Simulation summary

Within SevenNet-l3i5 (machine-learned potential), Zr6PtSb2 [P-62m] (remark: without LO-TO splitting) is found to have a top zone-centre optical mode of 207 1/cm.
Within HSE, Sr3Al2As3P [C2, No. 5] (uniaxial [100] strain of -2.4%) (remark: without LO-TO splitting) is found to have a top zone-centre optical mode of 393 1/cm.
Within GGA-PBEsol, Ga3B2Sb5 [R3m, No. 160] (remark: without LO-TO splitting) is found to have a top zone-centre optical mode of 560 1/cm.
Within PET-OMat-S (machine-learned potential), Ba2Co2RhAuB4 [C222, No. 21] (remark: without LO-TO splitting) is found to have a top zone-centre optical mode of 709 1/cm.
Within HSE, V2Al [I4/mmm, No. 139] (remark: without LO-TO splitting) is found to have a top zone-centre optical mode of 355 1/cm.
Cd6S5Se [P31m] was studied in r2SCAN+D3(BJ) (remark: without LO-TO splitting), where its top zone-centre optical mode equals 296 1/cm.
Within GGA-PBEsol, Ruddlesden-Popper Sr2TiO4 [I4/mmm] (+1% biaxial strain in the (110) plane) (remark: without LO-TO splitting) is found to have a top zone-centre optical mode of 549 1/cm. Measurements on unstrained Sr2TiO4 (I4/mmm) find a highest zone-centre phonon of 578 cm⁻¹ (powder, Raman).
KBr3 [P-1] was studied in PET-OMAD-S (machine-learned potential) (remark: without LO-TO splitting), where its top zone-centre optical mode equals 174 1/cm.
Within rVV10, AtCl3 [Cmc21, No. 36] (remark: without LO-TO splitting) is found to have a top zone-centre optical mode of 291 1/cm.
Within PET-MAD-S 1.6 (machine-learned potential), In2B4As3Sb3 [P3m1] (remark: without LO-TO splitting) is found to have a top zone-centre optical mode of 643 1/cm.
Li3PSe3S [Cm, No. 8] was studied in GGA-PBEsol (remark: without LO-TO splitting), where its top zone-centre optical mode equals 508 1/cm.
Within GGA-PBEsol, GaSb3As4 [P-3m1, No. 164] (remark: without LO-TO splitting) is found to have a top zone-centre optical mode of 184 1/cm.
Within LDA, SnGeS3 [R-3] (remark: without LO-TO splitting) is found to have a top zone-centre optical mode of 299 1/cm. Experiment gives SnGeS3 (P21/c) a highest zone-centre phonon of 432 cm⁻¹ (single crystal, 4.2 K, unpolarised Raman scattering).
SrV2O6 [C2/m] was studied in r²SCAN (remark: without LO-TO splitting), where its top zone-centre optical mode equals 930 1/cm.
Ga4NPAs2 [P-42m, No. 111] was studied in GFN1-xTB (tight binding) (remark: without LO-TO splitting), where its top zone-centre optical mode equals 323 1/cm.
Ga2Sc2AlN5 [R3m] (at 3 GPa) was studied in GGA-PBEsol (remark: without LO-TO splitting), where its top zone-centre optical mode equals 721 1/cm.